| Crystal | Space group | Case | Method | Remark | Result | measured |
|---|---|---|---|---|---|---|
| BeZnHg₃Te₅ | Pm | ε_biax = -1% in the (001) plane | HSE06 | - | theoretical band-gap energy 0.78 eV | - |
| C₁₀H₁₄FeN₄O₁₂ | P-1 | external pressure of 4 GPa | B1WC | - | theoretical band-gap energy 1.54 eV | - |
| Sn₅SSe₃Te | I4mm | external pressure of 1 GPa | HSE06 | doubtful: the gap is so narrow that the bands may be crossed or inverted | theoretical band-gap energy 0.13 eV | - |
| Pb₃SnMgTe₅ | R3m | uniaxially strained by -2% along [11-20] | r2SCAN | - | mean ε_trans 0.740 % | - |
| Mg₃Ag₄Al | I4/mmm | - | PBEsol | - | bulk modulus 82 GPa | - |
| La₅As₄Bi | R-3m | - | SevenNet-l3i5 (machine-learned potential) | - | E_f -1.49 eV atom⁻¹ | - |
| UCu2Si2 | I4/mmm | - | PBEsol | - | cell parameter a 3.899 Å; cell parameter along the c axis 9.938 Å; mass density 9.261 g/cc; mean nearest-neighbour (NN) spacing 2.472 Å | a = 3.981, c = 9.939 Å (diffraction) |
| Ca2AuCu4As3 | P-4m2 | +1.2% biaxial strain in the (001) plane | r2SCAN | - | atomic volume 17.9 A^3/atom | - |